| Crystal | Space group | System | Method | Remark | Highest-frequency Γ mode without LO–TO splitting [cm⁻¹] | experimental value |
|---|---|---|---|---|---|---|
| Mg₃PSb | No. 156 | pressure: 6 GPa | PBEsol | without LO-TO splitting | 335 | - |
| CaHgF4 | Cmmm | - | PBE | doubtful; without LO-TO splitting | 420 | - |
| Ga2AlAs2Sb | P3m1 | - | LDA | without LO-TO splitting | 338 | - |
| MoSeTe | No. 160 | [1-100]–[0001] shear strain: +3% | PBE+D3(BJ) | without LO-TO splitting | 318 | - |
| Al4As3Sb | R3m | +2% biaxial strain in the (0001) plane | GFN1-xTB (tight binding) | without LO-TO splitting | 392 | - |
| GaIn₂SbAs₂ | No. 44 | - | SevenNet-0 (machine-learned potential) | without LO-TO splitting | 197 | - |
| CdPSe₃ | - | isolated sheet, +4% in-plane biaxial strain | PBEsol | without LO-TO splitting | 466 | - |
| Ga₄PAs₃ | No. 38 | -1.5% biaxial strain parallel to (001) | r2SCAN | without LO-TO splitting | 353 | - |
| AuNi₂Ti | No. 225 | - | MACE-MPA-0 (machine-learned potential) | without LO-TO splitting | 191 | - |
| AlGaIn₂Sb₄ | No. 115 | - | PBE+D3(BJ) | without LO-TO splitting | 312 | - |
| PtS₂ | - | isolated sheet | GFN1-xTB (tight binding) | without LO-TO splitting | 325 | - |
| Ni₂CoSi | No. 225 | - | PBEsol | without LO-TO splitting | 299 | - |
| GeSi₂ | No. 44 | - | PW91 | without LO-TO splitting | 469 | - |
| Mg₂SSe | No. 166 | +2.4% biaxial strain parallel to (11-20) | PET-OMat-S (machine-learned potential) | without LO-TO splitting | 329 | - |
| AsSbSTe2 | R3m | at 1 GPa | PBE+D3(BJ) | without LO-TO splitting | 215 | - |
| h-MgO | - | pressure: 8 GPa | LDA | without LO-TO splitting | 598 | MgO (rocksalt, Fm-3m) at ambient pressure: highest zone-centre phonon 396.5 cm⁻¹ (single crystal, 295 K, infrared reflectance) |